Computed values

1. wz-Al0.67Sc0.33N with a cation-site Gd concentration of 4.17%, stress-free, one quasi-random Al30Sc16Gd2N48 cell, uniform polarization reversal through the layered hexagonal structure: HSE06 on r2SCAN+rVV10 geometries (remark: 4f levels left out) calculated E_gap (at the transition state) 2.53 eV
2. pseudomorphic Ni on Nb(110): r2SCAN+rVV10 (remark: this method missed its lab check on wetting) energy per atom to add ML 1, referenced to strain-free bulk metal (negative if wetting) 0.02 eV, per-atom energy of added monolayer 2 with the unstrained bulk metal as zero 0.60 eV, per-atom energy of added monolayer 3 with the unstrained bulk metal as zero 0.51 eV, γ(1 ML/substrate) − γ(bare substrate), with μ_metal = E_bulk 0.04 J m⁻², −E_ads per atom for the first monolayer, relative to free atoms (positive = bound) 4.83 eV, energy per atom to bury the first monolayer beneath the top substrate layer 0.27 eV
3. an O vacancy near the interface of amorphous Al2O3 on amorphous InGaZnO4, 2.5 Å into the amorphous InGaZnO4 from interface 2, at a site bonded to 1 Ga + 2 In + 1 Zn: r²SCAN (remark: one site in one model; one charge is only metastable; the glass itself may hold the carrier; a nearby site is lower; a lower state of another sort isn't counted; a lower structure may be missing; the same calculation in HSE06 missed its lab check) trap energy ET − EV for the +2/+1 transition, with respect to the a-InGaZnO4 valence band 2.25 eV
4. iridium monosilicide (201) surface in #62, outer planes as cut: Si/Ir/IrSi/IrSi at depths of 0.0/0.4/0.6/1.6 Å, axes: 5.6 × 3.3 × 6.3 Å: rev-vdW-DF2 (remark: not checked against measurements) vacuum work function 4.98 eV [observed: IrSi (Pnma): work function = 5.08 eV (photoemission in UHV)]
5. monoclinic hafnium(IV) oxide in #14, S substituting for O, charge +1, spin 1/2, on the O site with 3 Hf at a mean 2.08 Å, about C1 symmetry, nucleus: O with 3 Hf at 2.06 to 2.23 Å and 1 S at 2.35 Å, 2.35 Å from the atom with the most spin: HSE06 (remark: this charge is never the stable one) Fermi contact hyperfine coupling a_iso of ¹⁷O -52.7 MHz, anisotropic ¹⁷O hyperfine coupling constant b (A∥ = a + 2b) -45.4 MHz, ¹⁷O quadrupolar coupling constant CQ -3.09 MHz, ηQ 0.31, spin-up minus spin-down electron count in the atom's Voronoi cell 0.269 electrons, s contribution to the site's PAW-sphere spin magnetisation 0.008 electrons
6. monoclinic gallium sesquioxide, Li substituting for Ga, on the Ga site with 4 O neighbours at a mean 1.84 Å, net spin 1 μB at charge -1 and 0 μB at charge -2, in a metastable form at charge -2: DD-r2SCAN (remark: the host also self-traps holes; such values missed their lab check) vertical transition energy for radiative hole capture, initial charge state -2 1.25 eV, vertical photoionization energy for hole emission from charge state -1 4.10 eV
7. bare Cu2O(111), ordered monolayer of the thiol C6HF5S (R-SH → RS* + H*, R = pentafluorophenyl, H* on a surface anion): r2SCAN+rVV10 on rev-vdW-DF2 geometries (remark: not checked against measurements; a non-stoichiometric surface may be more stable; a small difference, which magnifies errors; at one density or more, the molecules pull a cation off the surface, and may etch it; at one density or more, includes a rearrangement of the surface) differential reaction energy per molecule from 2.15 to 3.23 molecules/nm² (negative = favorable) -2.2 eV
8. low-density a-InGaZnO4 model with ρ = 5.24 g·cm⁻³, interstitial H (charge 0; as H on metal; nearest metals Zn at 1.8 Å, In at 2.4 Å, Zn at 2.6 Å, In at 2.7 Å and Zn at 2.8 Å): LAK on r2SCAN geometries (remark: not checked against measurements; a learned potential made the glass; the structure isn't a minimum in HSE06; this form is never the stable one in HSE06) rms EPR linewidth ΔB_rms (whole pattern, In, Ga and H hyperfine structure) 19.7 mT, square root of the second central moment of the full EPR spectrum due to In, Ga and H hyperfine interactions without the nucleus contributing most 13.4 mT, spin-density participation ratio normalised to a cell of about 170 atoms 0.038
9. Ga vacancy near the interface of Al2O3 on GaN(0001), 6.1 Å into the GaN from interface 1, the Ga face, (0001), of GaN against Al2O3, at a site bonded to 4 N: HSE06 (remark: one site in one model) spin-only total magnetic moment of the supercell, charge state -3 0.00 μB, shortest N-N distance across the vacancy in charge state -3 3.46 Å
10. amorphous Al2O3 on amorphous In3GaZn2O8, In atom (bonded to 4 O at 2.03 to 2.12 Å; 3.5 Å from the defect's centre; 4.9 Å into the amorphous In3GaZn2O8 from the interface) at an O vacancy with added 2 H (charge +2; 2.0 Å into the amorphous In3GaZn2O8 from the interface) in a stack: HSE06 ΔSCF (remark: atoms' shifts narrowly missed their lab check; one small model of the interface; includes a wider rearrangement of the stack; the passivant doesn't stay bonded at the defect) In 3d chemical shift relative to the same atom in the absence of the defect 1.06 eV
11. hydrogenated amorphous silicon nitride (SiN:H) with 20% H (modelled as Si44N62H26), one N2 molecule, at one cell's lowest site, centred 2.23 Å from the nearest atom of the undisturbed glass, closest contact N to H 2.23 Å: PBE0-D3(BJ) on r2SCAN+rVV10 geometries (remark: not checked against measurements; the glass is a bond-switching model; for the intact gas, which may also react with the glass) solution energy (relative to the free gas, negative if bound) 0.08 eV
12. gas-phase electron–CuCl(NH3) collision process yielding the Cu(NH3)⁺ fragment ion, a neutral Cl atom and 2 free electrons: r2SCAN-D4//ωB97X-D3(BJ) (remark: not checked against measurements) thermodynamic threshold energy at 0 K 11.09 eV
13. gas-phase electron-impact dissociative ionization e + FeI2(CO) → FeI2⁺ + CO + 2e: r2SCAN-D4//ωB97X-D3(BJ) (remark: not checked against measurements; a ground state's spin is unsure) thermodynamic threshold energy at 0 K 9.51 eV
14. amorphous MoO3 slab with a surface OH density of 4.1 per nm², modeling the native oxide on molybdenum, reaction OH* + aniline → NHPh* + H2O, 1.46 nm² cell: HSE06-D3(BJ)//r2SCAN+rVV10 (remark: not checked against measurements; one patch of a glass that a learned potential made) reaction energy from the separated reactants to the separated products -0.25 eV
15. elemental rhodium in #225, Cr substitutional: PBEsol (remark: this method missed its lab check) V_rel -2.0 Å³, biaxial strain coefficient of the formation energy, (111) plane, tensile strain positive 55 meV/%, strain coefficient of the formation energy for uniaxial stress along [100], tension positive 14 meV/%
16. copper in #225, isolated [111] nanowire with a diameter of 0.48 nm, made, 10 atoms per repeat: r²SCAN (remark: partly reconstructed from the ideal cut) mean bond-length relaxation (d_relaxed − d_ideal)/d_ideal from the ideal cut -2.1 %, greatest width of the nanowire between atomic centres 3.9 Å